DFT results

AuLaO<sub>2</sub> in R-3m | DFT (PBEsol) | enthalpy of formation -2.19 eV per atom
BeCuGaSe<sub>3</sub> in Cm | hybrid DFT (HSE06) | lowest zone-center optical phonon frequency (negative if imaginary) 69.63 cm^-1
CdO<sub>3</sub>Ti in R3c, on the lattice of MgTiO3 | DFT (r2SCAN) | computed min. direct gap 2.897 eV; vs lab value: unstrained CdO3Ti (Pnma): band gap 2.8 eV (powder, diffuse reflectance)
Ag2CdSiS4 in Pmn21, +2.4% biaxial strain in the (010) plane, other dimensions held | DFT (PBEsol) (remark: doubtful) | static dielectric constant κ 10.3
Ag<sub>2</sub>P<sub>4</sub>Sr in I4/mmm | DFT (PBEsol) | density of states N(E) averaged over approximately E<sub>F</sub> ± 0.2 eV 0.363 states/eV per atom | shear modulus (VRH average) 12.28 GPa | isotropic Young's modulus in the Voigt–Reuss–Hill (VRH) scheme 34.88 GPa | single-crystal elastic constant C11 115.3 GPa | single-crystal elastic constant C12 40.93 GPa | single-crystal elastic constant C13 61.97 GPa
C<sub>3</sub>TiVW in P3m1 | rev-vdW-DF2 | computed band gap E<sub>g</sub> 0.00 eV
Br<sub>4</sub>InK<sub>2</sub>Tl in P2/m | DFT-LDA (remark: doubtful: it includes the strain energy of another functional's geometry) | enthalpy of formation -1.39 eV per atom
AlB2-type ErSi<sub>2</sub> | hybrid DFT (HSE06) (remark: not the ground state) | magnetization M 1.04 μB per atom